DFT results

When NbMoS₂Se₂ (P3m1, trigonal) is calculated with rev-vdW-DF2, the atomic volume is 19.9 A^3/atom.
We ran PBE+U on LiMnTiF₆ (P321, trigonal) and found that its atomic volume is 12.0 A^3/atom.
When double perovskite barium indium niobate is calculated with LAK, the atomic volume is 14.9 A^3/atom.
We ran PET-OMat-S (machine-learned potential) on α-PbO2-type germanium dioxide (Pbcn, orthorhombic) and found that its atomic volume is 9.5 A^3/atom. Measurements on GeO2 (P42/mnm) find a volume of 9.26 Å³/atom (diffraction).
We ran DFT (r2SCAN) on SnZnSi₂O₆ (C2/c, monoclinic) (remark: doubtful) and found that its harmonic average of the effective mass of holes over crystal directions is 3.102 m_0.
When Sr2ZrSnO6 (C2/m) is calculated with DFT (PBE), the ⟨dNN⟩ (Zr site, 6-fold coordination) is 2.094 angstrom.
When CdZnF4 (Cmmm) is calculated with DFT (PBE), the calculated energy gap is 2.93 eV.
We ran DFT (PBEsol) on Ti4N4SO (Cm) (+1.12% shear strain between [001] and [010]) and found that its calculated Eg^dir is 2.076 eV.
We ran optB88-vdW on MgLa2P2Te (P-6m2) and found that its harmonic average of the effective mass of holes over crystal directions is 0.540 m_0.
When h-ScN (P63/mmc) is calculated with GW (G₀W₀@PBE), the calculated energy gap is 1.44 eV. Experimentally, ScN (Fm-3m) has a band gap of 0.9 eV.
When LiSb₂ (Cmcm, orthorhombic) (+1.5% (100) biaxial strain) is calculated with DFT (PBEsol), the unit-cell parameter a is 3.989 angstrom, the lattice parameter b is 16.95 angstrom, the c-axis lattice parameter is 4.236 angstrom, the mass per unit volume is 5.809 g/cm^3, the mean nearest-neighbor separation is 2.974 angstrom and the shortest Li–X distance (X in the first shell) is 2.915 angstrom.
When Li6CSe (P-6m2) is calculated with DFT (r2SCAN), the atomic volume is 13.4 A^3/atom.